Simulation summary

When monoclinic Sn2PbSi (P2_1/m) is calculated with DFT (LDA), the lowest optical phonon at the zone centre (negative if imaginary) is 28.99 cm⁻¹.

We ran DFT-PBEsol on monoclinic Hf5SnN6 (C2/m) (under biaxial strain of -2.4% in the (010) plane) and found that its lattice constant a is 5.495 Å, its lattice constant b is 9.846 Å, its lattice constant c is 5.499 Å, its density is 12.96 g/cm³, its mean distance to the nearest neighbour is 2.223 Å and its longest distance from Hf to its first shell of neighbours is 2.285 Å.

When hexagonal Be (P6_3/mmc) (at 12 GPa) is calculated with DFT-PBEsol, the lattice constant a is 2.192 Å, the lattice constant c is 3.471 Å, the density is 2.073 g/cm³, the mean distance to the nearest neighbour is 2.148 Å, the shortest distance from Be to its first shell of neighbours is 2.148 Å and the longest distance from Be to its first shell of neighbours is 2.192 Å. In experiments on Be (A3 (hexagonal close-packed), P63/mmc) at ambient pressure, a = 2.286, c = 3.585 Å (298 K). In experiments on Be (P63/mmc) at ambient pressure, the density is 1850 kg/m³ (at STP).

When LaCr6Sn5 (R-3m) is calculated with DFT-PBE, the lattice constant a is 5.538 Å and the lattice constant c is 49.21 Å.

When InSc2BN4 (Cm) (+1.5% biaxial strain in the (010) plane) is calculated with r2SCANh, the calculated smallest direct gap is 1.696 eV.

When trigonal SrGeMoO6 (P312) (under biaxial strain of -0.75% in the (11-20) plane) is calculated with DFT-PBE, the mean electron effective mass is 0.81 electron masses.

When cubic Rb2KInF6 (under biaxial strain of +3.6% in the (001) plane) is calculated with DFT-r2SCAN, the mean electron effective mass is 0.56 electron masses.

When rhombohedral Ge4Si3 (R3m) (under biaxial strain of -3.6% in the (0001) plane, other dimensions fixed) is calculated with DFT-PBE (remark: doubtful: the gap is so narrow that the bands may be crossed or inverted), the calculated smallest direct gap is 1.028 eV.

When a 2D form of NbMoS4 (uniaxial ΔL/L0 = +3% along the in-plane direction orthogonal to a shortest lattice vector) is calculated with DFT-PBEsol, the density of states within about 0.2 eV of the Fermi level is 0.471 states/eV per atom, the energy relative to the unstrained cell is 9.025 meV/atom and the uniaxial stress, positive in tension is 3.281 N/m.

We ran PET-OMat-S (machine-learned potential) on trigonal InAl2P3 (P3m1) (shear strain of +2.4% between the [0001] and [1-100] directions) and found that its energy relative to the unstrained cell is 1.343 meV/atom and its shear stress is 0.815 GPa.

We ran DFT-PBEsol on hexagonal YFe5 (P6/mmm) (under biaxial strain of -1% in the (0001) plane) and found that its volume is 13 Å³ per atom. Measurements on unstrained YFe5 (P6/mmm) find a volume of 13.90 Å³/atom (diffraction).

When a 2D form of SnS2 (in-plane εxx = εyy = +3%) is calculated with DFT-r2SCAN, the energy relative to the unstrained cell is 19.72 meV/atom and the mean in-plane stress, positive in tension is 2.578 N/m.

We ran PET-OMat-S (machine-learned potential) on cotunnite-type CaH2 (Pnma) (-2.4% biaxial strain in the (010) plane) and found that its energy relative to the unstrained cell is 4.549 meV/atom and its mean in-plane stress, positive in tension is -2.565 GPa.

We ran DFT (LDA) on trigonal GaAlAsSb (P3m1) (under biaxial strain of +1% in the (0001) plane) and found that its energy relative to the unstrained cell is 2.257 meV/atom and its mean in-plane stress, positive in tension is 1.450 GPa.

When tetragonal ordered ZnS0.5Se0.5 (P-4m2) (under biaxial strain of -1.5% in the (110) plane) is calculated with DFT-PBE, the strain normal to the (110) plane is 1.702 %.

We ran DFT-PBE on orthorhombic Mg14SiBi (Amm2) (under biaxial strain of -1.5% in the (001) plane) and found that its calculated band gap is 0.0 eV.